DFT results

Crystal	Symmetry	experimental value	Functional	Remark	Result
Ag<sub>2</sub>In<sub>2</sub>GeSe<sub>6</sub>	Cc, monoclinic	a = 12.692, b = 7.492, c = 12.644 Å (on the paper's own axes)	vdW-DF3-opt2	-	lattice constant a 12.774 angstrom; lattice parameter b 7.543 angstrom; length of lattice vector c 12.717 angstrom; lattice parameter β 110.01 degrees
xenotime YPO<sub>4</sub>	-	highest zone-centre phonon 1056 cm⁻¹ (295 K, micro-Raman)	revTPSS	without LO-TO splitting	highest optical phonon frequency at Γ 1035 cm^-1
dolomite (CaMg(CO<sub>3</sub>)<sub>2</sub>)	-	volume 10.65 Å³/atom (diffraction)	optB88-vdW	-	atomic volume 10.7 A^3/atom
ferberite (FeWO<sub>4</sub>)	-	volume 11.31 Å³/atom (diffraction)	revTPSS	-	atomic volume 11.0 A^3/atom
Ag2MoI4O14	C2/c	volume 14.80 Å³/atom (293 K, diffraction)	r2SCAN+D3	-	atomic volume 14.4 A^3/atom
antifluorite K<sub>2</sub>Se	-	formation enthalpy -373 kJ/mol (CaF2 structure (C1), 298 K)	r2SCAN	-	formation energy -1.30 eV/atom
KV<sub>4</sub>O<sub>10</sub>	Cmcm, orthorhombic	-	vdW-DF3-opt2	the same as without the splitting, since it is a metal in vdW-DF3-opt2	highest Γ phonon frequency (with NAC) 1046 cm^-1
distorted inverse spinel LiCuVO<sub>4</sub>	-	static permittivity 7.4 (single crystal, along a, 2 K, linear background of quasi-static polarisation loops)	r2SCAN+rVV10, with HSE06's ε∞	-	total (electronic + ionic) dielectric constant 11.2
Ba3ZnSb2O9	P63/mmc	-	r2SCAN+D3	-	formation energy -2.38 eV/atom
NaV<sub>2</sub>O<sub>4</sub>	C2/c, monoclinic	-	PBE0	-	spin magnetic moment μ<sub>S</sub> on the vanadium atom 1.15 μ_B
CsSbS2	P21/c	-	HSE06	-	theoretical electronic band gap 2.62 eV
awaruite (FeNi<sub>3</sub>)	-	a = 3.552 Å (Cu3Au (L1_2) type, ordered state)	BEEF-vdW	-	lattice constant a 3.570 angstrom
inverse spinel MgIn<sub>2</sub>S<sub>4</sub>	Imma, orthorhombic	-	BEEF-vdW	in the model cell's axes, which needn't be the real crystal's	C<sub>11</sub> 111 GPa; C<sub>12</sub> 29.5 GPa; C<sub>13</sub> 54.3 GPa; C<sub>33</sub> 82.5 GPa; C<sub>44</sub> 37.4 GPa; C<sub>66</sub> 13.9 GPa
monoclinic NiP<sub>2</sub>	-	formation enthalpy -129.3 kJ/mol (298 K, relative to white phosphorus)	B3LYP	-	formation energy -0.45 eV/atom
diaspore (AlO(OH))	-	-	r2SCAN0	-	theoretical minimum direct band gap 9.06 eV
chalcopyrite CuGaS<sub>2</sub>	-	-	HSE06	-	isotropic shear modulus 37.6 GPa; Young's modulus of a randomly oriented polycrystal 97.3 GPa; orientation-averaged Poisson's ratio 0.295; C<sub>11</sub> 109 GPa; C<sub>12</sub> 61.9 GPa; C<sub>13</sub> 64.7 GPa
rutile-type CrO<sub>2</sub>	-	-	r2SCAN+U	-	longitudinal sound speed c<sub>l</sub> 9.05 km/s; transverse acoustic velocity 4.91 km/s; Debye temp. 756 K
CrC<sub>6</sub>O<sub>6</sub>	Pnma, orthorhombic	-	LDA	-	theoretical minimum direct band gap 3.59 eV
B2 CoAl	Pm-3m, cubic	formation enthalpy -110 kJ/mol, or -0.56 eV/atom (thermochemical measurement)	revPBE+D3	-	formation energy -0.68 eV/atom
cristobalite-type BPO<sub>4</sub>	I-4, tetragonal	-	B3LYP	-	formation energy -2.46 eV/atom
LiEuPSe<sub>4</sub>	Ama2, orthorhombic	-	optB88-vdW	-	spin magnetic moment μ<sub>S</sub> on the europium atom 6.75 μ_B
K<sub>2</sub>AgIn<sub>3</sub>Se<sub>6</sub>	C2/c, monoclinic	-	PBE+D3	-	formation energy -0.73 eV/atom
cubic ZrO<sub>2</sub>	-	volume 11.34 Å³/atom (diffraction)	B3LYP	-	atomic volume 11.2 A^3/atom
tetragonal KO<sub>2</sub>	I4/mmm, tetragonal	-	optB88-vdW	-	net magnetic moment μ 0.33 μB per atom